DFT results

Within DFT (r2SCAN), the (101) face of tetragonal RuYSb2 (No. 129) (11.8-Å-thick slab) is found to have a density of states within about 0.2 eV of the Fermi level of 0.360 states/eV per atom. Mo incorporated on the Al sublattice in cubic Al3Ti (1 in every 24 substituted) was studied in hybrid DFT (HSE06), where its density of states within about 0.4 eV of the Fermi level equals 0.391 states/eV per atom. monoclinic Mo2SeTe3 (No. 8) was studied in hybrid DFT (HSE06), where its calculated smallest direct gap equals 1.422 eV and its hole mass (harmonic mean over directions) equals 1.231 m_e. Within r2SCAN+SOC, B incorporated on the N sublattice (next to 3 Hf and 3 Zr) in rhombohedral TiZr4Hf3N8 (No. 166) (1 in every 16 substituted) (remark: doubtful: it includes the strain energy of another functional's geometry) is found to have a substitution energy of 2.37 eV. Within hybrid DFT (HSE06), Br incorporated on the C sublattice (4-fold site) in rhombohedral Al8C3N4 (No. 166) (1 in every 9 substituted) is found to have a density of states within about 0.4 eV of the Fermi level of 0.130 states/eV per atom. Within B3LYP, rhombohedral In2Cd3O6 (No. 160) is found to have a calculated widest gap near the Fermi level of 1.647 eV and a calculated gap between filled and empty levels of 1.647 eV. Sc incorporated on the Y sublattice in γ-Y2Si2O7 (1 in every 8 substituted) was studied in hybrid DFT (HSE06), where its calculated widest gap near the Fermi level equals 6.775 eV and its calculated gap between filled and empty levels equals 6.775 eV. tetragonal VZr4CN4 (No. 107) was studied in r2SCAN+rVV10, where its density of states within about 0.2 eV of the Fermi level equals 0.411 states/eV per atom, its spin polarisation near the Fermi level equals 42.84 % and its largest spin moment on one atom equals 1.827 μB. Within DFT (r2SCAN), the (101) face of tetragonal Zn4VTi (No. 123) (10.6-Å-thick slab) is found to have a calculated band gap of 0.00 eV. Within r2SCAN+D3(BJ), monoclinic Bi4S2TeSeCl4 (No. 8) is found to have a volume of 29.7 Å³ per atom. The (11-20) face of rhombohedral Ga5N2As2Sb (No. 160) (5.6-Å-thick slab) was studied in WC, where its ionization potential equals 4.88 eV. Within DFT-PBEsol, tetragonal VKRb2OF5 (No. 107) is found to have a lattice constant a of 6.242 Å and a lattice constant c of 8.762 Å. The (100) face of tetragonal PtCo2Rh (No. 119) (7.4-Å-thick slab) was studied in optB88-vdW, where its net magnetic moment equals 1.20 μB per atom. Within hybrid DFT (HSE06), a neutral S vacancy (site 1 of 2) in Ge4SSe3 (Pm) (32-atom cell) is found to have a calculated widest gap near the Fermi level of 0.875 eV and a calculated gap between filled and empty levels of 0.875 eV. In experiments on GeS0.25Se0.75 (alloy, Pnma), the band gap is 1.27 eV (nanostructure, diffuse reflectance). Within DFT-PBEsol, cubic BeMg3C2 (No. 224) (remark: doubtful) is found to have a mean electronic relative permittivity of 8.870 and a long-wavelength refractive index (mean over directions) of 2.978. The (110) face of tetragonal NiPd5 (No. 123) (3.8-Å-thick slab) was studied in DFT (r2SCAN), where its largest spin moment on one atom equals 1.291 μB. monoclinic IrZr2P (No. 11) was studied in PET-OMAD-S (machine-learned potential), where its shear modulus (Hill average) equals 66.38 GPa, its Young's modulus (Hill average) equals 175.3 GPa, its Poisson's ratio (Hill average) equals 0.321, its longitudinal speed of sound in a polycrystal equals 5.132 km/s, its transverse speed of sound in a polycrystal equals 2.636 km/s and its elastic Debye temperature equals 337.8 K. A neutral In antisite on the As site (site 2 of 2) in orthorhombic GaInAs2 (No. 21) (24 atoms/cell) was studied in N12 (remark: doubtful), where its net spin moment of the cell equals 0.273 μB and its largest spin moment on one atom equals 0.038 μB. Within hybrid DFT (HSE06), Pd incorporated on the Al sublattice in rhombohedral perovskite AlLaO3 (1 in every 8 substituted) (remark: doubtful: it includes the strain energy of another functional's geometry) is found to have a substitution energy of 8.57 eV. S incorporated on the Te sublattice (site 3 of 4) in trigonal MoNb2Se2Te4 (No. 156) (1 in every 16 substituted) was studied in r2SCAN+SOC (remark: doubtful: it includes the strain energy of another functional's geometry), where its substitution energy equals -1.34 eV. The (11-20) face of rhombohedral Ge3Si6C (No. 160) (3.7-Å-thick slab) was studied in DFT (r2SCAN), where its electron affinity equals 4.50 eV. Fe incorporated on the Pt sublattice (next to 8 Pt and 4 Y) in tetragonal Pt6MnY (No. 123) (1 in every 24 substituted) was studied in DFT-PBEsol, where its density of states within about 0.4 eV of the Fermi level equals 0.760 states/eV per atom, its spin polarisation near the Fermi level equals 10.16 %, its net spin moment of the cell equals 19.36 μB and its largest spin moment on one atom equals 3.791 μB. The (110) face of tetragonal Cd2OTe (No. 122) (6.1-Å-thick slab) was studied in hybrid DFT (HSE06), where its calculated smallest direct gap equals 1.811 eV. Within DFT (r2SCAN), the (110) surface of BaScAuS3 (Cmcm) (3.8 Å film) is found to have a surface energy of 0.59 J/m².